Computed values

Within r²SCAN+U, Sr₈Cu₈BrF₃₁ (space group Cm) is found to have a formation energy from the elements of -3.01 eV per atom.
A (112̄0)-oriented surface of BaPt₃Au₂ (space group P6/mmm) was studied in r2SCAN meta-GGA, where its surface energy γ equals 1.26 J m-2.
A (202̄1)-oriented surface of Pd₃InGa₂ (space group P6/mmm) was studied in r2SCAN meta-GGA, where its vacuum work function equals 4.35 eV.
Within r2SCAN meta-GGA, a dilute Mo solute in Ti₈N₅ (space group P4̄m2) is found to have an enthalpy of solution of Mo of 1.00 eV, a solution energy of Mo at the solubility limit of 1.08 eV and a Mo-induced volume change per dopant atom of -0.5 Å3.
Within HSE06 hybrid DFT, K₂Pb₂Ge₂O₇ (space group P3̄) is found to have a formation energy from the elements of -1.62 eV per atom.
KSrDyWO6 (space group F-43m) was studied in r²SCAN+rVV10 (remark: 4f levels left out), where its computed VBM–CBM gap equals 2.98 eV.
Experiment gives ZnPo (F-43m) a volume of 31.39 Å³/atom (diffraction). ZnPo (space group F-43m) was studied in r2SCAN meta-GGA, where its V/N equals 31.6 Å³/atom.
Within r2SCAN meta-GGA, a (001)-oriented surface of Mn₆FeSnN₂ (space group P4/mmm) (remark: on the Mn2N side of (001), next to Mn) is found to have a r2SCAN activation energy for H₂ dissociation from the gas phase of 0.638 eV and an ETS for H₂ dissociation in r2SCAN of 0.64 eV.
Within r2SCAN meta-GGA, Rh2CdGa (space group P4/mmm) is found to have a computed VBM–CBM gap of 0.00 eV.
delafossite silver indium oxide was studied in the study of doping limits (r²SCAN, against HSE06's band edges), where its n-type dopability limit below the conduction-band minimum (CBM) equals -0.85 eV and its p-type doping limit above the VBM equals -0.38 eV.
Within r²SCAN+U, manganese(II) metasilicate (space group C2/c) is found to have a degree of elongation of the equilibrium particle shape of 1.259.
Fe3PdAs8 (space group P2/m) was studied in r2SCAN meta-GGA, where its largest local moment equals 1.57 μ_B, its magnetic polarization J equals 0.01 T and its abs((N_↑ − N_↓)/(N_↑ + N_↓)) at EF equals 47 %.
CuGePS (space group Pca2₁) was studied in HSE06 hybrid DFT, where its computed direct band gap equals 1.65 eV, its computed band gap including spin-orbit coupling equals 1.37 eV, its D_calc equals 4.36 g/cm³ and its ΔE vs. competing phases equals -11 meV/atom.
Within r2SCAN meta-GGA, Sc₂Zr₂Co₂In₅ (space group P2/m) is found to have a net spin moment of 0.00 μB per atom.
GeAs₄Se₇ (space group P3̄m1) was studied in optB86b-vdW, where its formation energy from the elements equals -0.14 eV per atom.
Within r²SCAN+rVV10, MnSb2Se4 (space group R-3m) is found to have a net spin moment of 0.00 μB per atom.
Within G0W0 from r²SCAN (with r²SCAN's spin-orbit coupling added), Mg2InAsN4 (space group Pmn21) is found to have a computed direct QP gap (G₀W₀+SOC) of 3.36 eV and a computed difference between the direct and fundamental band gaps (G0W0+SOC) of 0.07 eV.
LiZrGe (space group P4/nmm) was studied in r2SCAN meta-GGA, where its D_calc equals 5.38 g/cm³, its ΔE vs. competing phases equals 7 meV/atom, its cohesive energy (E_coh) equals 4.38 eV per atom and its density of states at the Fermi level equals 0.48 per eV per atom.
Ag₃BiTe₃ (space group R3̄) was studied in r²SCAN+rVV10, where its V/N equals 27.9 Å³/atom.
Within BEEF-vdW, on RPBE's structures, a (101̄0)-oriented surface of gamma-molybdenum monocarbide is found to have an E_ads(O) from BEEF-vdW of -1.21 eV, an E_ads(N) from BEEF-vdW of -1.10 eV and a difference in adsorption energies ΔE_ads(N) − ΔE_ads(O) at the BEEF-vdW level of 0.11 eV.
A (111)-oriented surface of Na₃InBi₂ (space group P2₁/c) was studied in r²SCAN+rVV10 (remark: perhaps lowered by a distortion), where its surface energy γ equals 0.46 J m-2.
Ge substituting for S (Ge(S)) in AgHg₂BS₄ (space group Pmn2₁) was studied in the study of a defect (r²SCAN, against HSE06's band edges), where its defect formation enthalpy at mid-gap EF under the growth conditions most favourable to the defect equals 1.91 eV and its E_form (lowest-energy defect site, midgap EF, growth conditions favouring the defect) equals 1.91 eV.
Within rev-vdW-DF2, Al2SeS (space group P3m1) is found to have a V/N of 26.1 Å³/atom.
scheelite erbium vanadate was studied in HSE06 hybrid DFT (remark: 4f levels left out), where its computed VBM–CBM gap equals 4.27 eV.
Interstitial H in PaTaO5 (space group C2/c) was studied in the study of a defect in HSE06 (with r²SCAN's lattice and size correction), where its formation energy of interstitial H⁺ at the valence band maximum (HSE06, relative to H₂ gas) equals -2.38 eV.
A neutral vacancy on the Hf sublattice (V(Hf)) in Ca₄Hf₄O₁₁ (space group Pm) was studied in r2SCAN meta-GGA, where its ΔM_tot per vacancy equals 0.00 μ_B.
zinc-blende CdS (space group F-43m) was studied in r2SCAN meta-GGA, where its γ_(001) for the most stable termination equals 0.621 J m-2.
CuTe7Se8O32 (space group P1) was studied in r2SCAN meta-GGA (remark: the magnetic order is undecided), where its largest local moment equals 0.69 μ_B, its magnetic polarization J equals 0.02 T and its energetic preference for ferromagnetism over the lowest-lying alternative ordering equals 0.0 meV per magnetic atom.
Within r2SCAN meta-GGA, a (011)-oriented surface of Gd₃Zn₁₁ (space group Immm) is found to have a vacuum work function of 3.96 eV.
Measurements on BaGa2GeS6 (alloy, R3) find a band gap of 3.23 eV. Measurements on BaGa2GeS6 (trigonal, R3) find a band gap of 3.26 eV. Within HSE06 hybrid DFT, BaGa2GeS6 (space group P1) is found to have a computed direct band gap of 3.53 eV and a computed band gap including spin-orbit coupling of 3.48 eV.
The (0001) surface of NaIrSe2 (space group P-3m1) was studied in r²SCAN+rVV10 (remark: may be polar), where its surface energy γ equals 1.11 J m-2.
Cu7Ag3 (space group P4/mmm) was studied in r2SCAN meta-GGA, where its net spin moment equals 0.00 μB per atom.